| Crystal | Symmetry | Case | Method | Remark | Result | experiment |
|---|---|---|---|---|---|---|
| CsZnVO4·H2O | P1, triclinic | - | DFT (r2SCAN) | - | bulk elastic modulus 47 GPa | - |
| Ba2Hg6O24Ti7Zr | R3, rhombohedral | - | r2SCANh | - | calculated band gap E_g 3.4 eV | - |
| HfN6Ti5(10-1) slab | C2/m, monoclinic | - | DFT (r2SCAN) | - | surface energy per unit area 1.5 J m-2 | - |
| GeO2 | P321, trigonal | - | hybrid DFT (HSE06) | - | calculated minimum direct energy gap 3.69 eV; mass per unit volume 6.36 g/cm3 | GeO2 (amorphous): density 3600 kg/m³; GeO2 (rutile, P42/mnm): band gap 4.68 eV (10 K, optical absorption) |
| Co2AlGe2 | P-4c2 | - | r2SCAN+rVV10 | - | mass per unit volume 7.23 g/cm3; decomposition energy (negative if stable) 178 meV/atom; cohesive energy 4.46 eV per atom; DOS at E_F 0.21 per eV per atom | - |
| MgZn2O3 | Immm | - | DFT (r2SCAN) | - | shear modulus 90 GPa; E 231 GPa | - |
| Ni4P12Sr | Im-3, cubic | - | r2SCAN, from the Fermi surface | - | ⟨ω_p⟩ 2.38 eV | - |
| Al4Ba | I4/mmm, tetragonal | - | DFT (r2SCAN) | - | width of the photon-energy interval showing hyperbolic behaviour 0.12 eV; chroma in the L*a*b* color space 3; perceptual lightness L* 83; a* value 0.00; CIELAB b* -3; lowest plasma energy E_p over electric-field directions 2.26 eV | - |
| Sc3TiZr5 | P-62m, hexagonal | - | DFT-PBEsol | - | magnetic moment per atom 0.0 μB per atom | - |
| GaGeNbO6 | P42nm | - | r2SCAN with the gap of HSE06, with independent particles | - | imaginary refractive index k of the film at 193 nm 1.49; optical constant n of the film at a wavelength of 193 nm 2.04 | - |
| Heusler AlRu2Ti | - | - | DFT (r2SCAN) | - | bulk elastic modulus 227 GPa | - |
| AlBe6CuLi | I4_1md, tetragonal | - | isotropic Eliashberg theory in r2SCAN | - | superconducting critical temperature T_c (isotropic Migdal–Eliashberg, r2SCAN) 0.6 K | - |
| O4SiZn2 | Fd-3m, cubic | - | DFT (r2SCAN) | - | atomic volume 10 Å³/atom | O4SiZn2 (R-3): volume 12.52 Å³/atom (diffraction) |
| BaZrO3 | I4/mcm | wavelength: 193, thickness: 2000, diameter: 80, bias: 5, gap: HSE06, bands: semilocal | a photodiode's simulation (drift-diffusion, with HSE06's gap and AMSET on r2SCAN's bands) | - | photodiode cut-off frequency 2.15 GHz; QE at 193 nm 100 %; product of 3 dB bandwidth and QE 2.15 GHz; J_sat 927.1 A/cm² | - |
| NaGe2Br5 | C2 | - | DFT (r2SCAN) | - | r2SCAN-calculated ε_inf 5.00 | - |
| Hf3N4Sc2 | P-3m1, trigonal | - | DFT (r2SCAN) | - | magnetic moment per atom 0.0 μB per atom | - |
| HoLiS2 | Fd-3m, cubic | - | hybrid DFT (HSE06) | 4f levels left out | calculated minimum direct energy gap 2.81 eV | - |
| Ba3Al2Si3 | Cmcm | - | vdW-DF3-opt2 | - | E_f -0.4 eV per atom | - |
| H4I5In4N | Cmm2, orthorhombic | - | DFT (r2SCAN) | - | r2SCAN-calculated ε_inf 6.76 | - |
| InPSe3Zn3 | R3m, rhombohedral | temperature: 300 | r2SCAN+rVV10 | - | r2SCAN BTE lattice thermal conductivity along c at 300 K 11.73 W m⁻¹ K⁻¹ | - |
| KSr3Ti2Ta2O12 | P-4m2 | (102) surface | DFT (r2SCAN) | - | surface energy per unit area 1.4 J m-2 | - |
| HfMg6N2 | P-3m1, trigonal | - | DFT (r2SCAN) | - | E_f -0.7 eV per atom | - |
| LiNi2P2 | I4/mmm | (001) surface, no spin | DFT (r2SCAN) | - | work function Φ 3.6 eV | - |
| CCa2Mg2N4 | Pnma, orthorhombic | - | GW (G0W0@r2SCAN) | - | calculated band gap E_g 2.6 eV | - |
| Be2GeHf4SiTe2 | Imm2, orthorhombic | - | r2SCAN+rVV10 | - | E_f -0.8 eV per atom | - |
| CdI4Zn(100) slab | I4_1cd, tetragonal | - | DFT (r2SCAN) | - | ionization potential (IP) 6.3 eV | - |
| AlBr3Cl6Hg4Tl2 | P1, triclinic | - | an optimally tuned hybrid with spin-orbit coupling | - | calculated band gap E_g 5.0 eV | - |
| C5Hf3Ta2 | Immm, orthorhombic | - | DFT (r2SCAN) | - | magnetic moment per atom 0.0 μB per atom | - |
| IrNi2Rh2 | C2/m, monoclinic | - | r2SCAN+rVV10 | the magnetic order is undecided | largest site-resolved magnetic moment 0.37 μ_B; volume magnetization μ_0M 0.18 T; absolute DOS spin polarization at E_F 8 %; E(lowest non-FM order) − E(FM) 0.0 meV per magnetic atom | - |
| Ni2SbTe2 | P6_3/mmc, hexagonal | - | DFT (r2SCAN) | - | E_f -0.3 eV per atom | - |
| BiFePa | F-43m, cubic | - | DFT (r2SCAN) | - | shear modulus 40 GPa; E 103 GPa | - |
| Mg4SSe3 | R3m, rhombohedral | - | Boltzmann equation in r2SCAN+rVV10 | - | fractional contribution of intermode tunnelling to κ_ph at T = 300 K from the phonon Boltzmann equation in r2SCAN 1.03 %; max-to-min anisotropy ratio of the phonon thermal conductivity at 300 K from r²SCAN BTE calculations 1.49; κ_lat along the lowest-conductivity axis (T = 300 K, BTE, r²SCAN) 12.17 W m⁻¹ K⁻¹; average relative linewidth ⟨Γ/ω⟩ at 300 K from the r2SCAN phonon Boltzmann equation 0.73 %; mean phonon thermal conductivity κ_ph at 300 K calculated using r2SCAN with van der Waals corrections 16.2 W m⁻¹ K⁻¹ | - |